First-principles data

| formula | symmetry | theory | calculated E_gap [eV] | observed |
|---|---|---|---|---|
| CsPt2S3 | R-3m, #166 | hybrid DFT (HSE06) | 2.18 | - |
| ScAlCO | P63mc, #186 | hybrid DFT (HSE06) | 2.17 | - |
| MgB4 | Pnma | hybrid DFT (HSE06) | 0.66 | - |
| chalcopyrite AgInTe2 | - | hybrid DFT (HSE06) | 0.99 | band gap 0.96 eV |
| Ca2(O2)F2 | Cmce, #64 | hybrid DFT (HSE06) | 5.41 | - |
| InGa2AlO6 | C2/c, #15 | G0W0 with spin-orbit coupling | 4.61 | - |
| Cd3BeTe4 | I-42m, #121 | GW (G₀W₀@HSE06) | 2.50 | - |
| Zn2AsI | I-42d, #122 | hybrid DFT (HSE06) | 2.24 | - |
| Y3GaO6 | Cmc21, #36 | G0W0 with spin-orbit coupling | 6.03 | band gap 5.49 eV (powder, UV-visible absorption) |
| AgMg2GaTe4 | I-42m, #121 | hybrid DFT (HSE06) | 2.13 | - |
| Sr2RuH6 | Fm-3m | hybrid DFT (HSE06) | 3.64 | - |
| Ca6N3HBr2 | P-3m1, #164 | DFT (r2SCAN) | 2.67 | - |
| Ag2ZrTeO6 | R-3, #148 | hybrid DFT (HSE06) | 3.45 | - |
| CaZr(BO3)2 | R-3 | DD-r2SCANH with spin-orbit coupling | 8.02 | - |
| dolomite CaMg(CO3)2 | - | hybrid DFT (HSE06) | 7.21 | - |
| AgAlSnTe4 | I-4 | hybrid DFT (HSE06) | 1.21 | - |
| chalcopyrite BeSnAs2 | - | hybrid DFT (HSE06) | 1.32 | - |
| Pb3SnTe4 | R-3m | r2SCAN+rVV10 | 0.75 | - |
| TiCoBi | F-43m, #216 | DFT (r2SCAN) | 1.01 | - |
| TlBiS2 | R-3m, #166 | hybrid DFT (HSE06) | 0.93 | band gap 0.4 eV |
| Al4SiO8 | C2/m | hybrid DFT (HSE06) | 6.63 | Al4SiO8 (mullite, Pbam): band gap 7.7 eV (single crystal, 2:1-mullite) |
| xenotime YPO4 | - | DD-r2SCANH with spin-orbit coupling | 9.74 | optical gap 8.55 eV (powder, 7 K, exciton peak in VUV luminescence excitation spectrum) |
| Mn3Al2Ge3O12 | Ia-3d, #230 | r2SCAN+U | 3.12 | - |
| Ba2Sb2O7 | Imma | DFT (r2SCAN) | 1.86 | - |
| RhPt5 | C2/m, #12 | DFT (r2SCAN) | 0.00 | - |
| Cd4ZnTe5 | I-4, #82 | r2SCAN+rVV10 | 1.28 | Cd0.8Zn0.2Te (alloy, F-43m): optical gap 1.57 eV (300 K, transmission cut-on energy, optical transmission) |
| Ca4TeS3 | Pm-3m | hybrid DFT (HSE06) | 3.03 | - |
| WRu5Si4 | R-3m, #166 | DFT (r2SCAN) | 0.00 | - |
| Na3BS3 | C2/c, #15 | hybrid DFT (HSE06) | 3.61 | - |
| scheelite-type YVO4 | - | hybrid DFT (HSE06) | 4.40 | YVO4 (I41/amd): band gap 3.7 eV (phosphor host, Eu activated) |
| ScAl7N8 | Cm, #8 | hybrid DFT (HSE06) | 5.35 | - |
| RbAg2I3 | Cmcm, #63 | r2SCAN+rVV10 | 2.59 | - |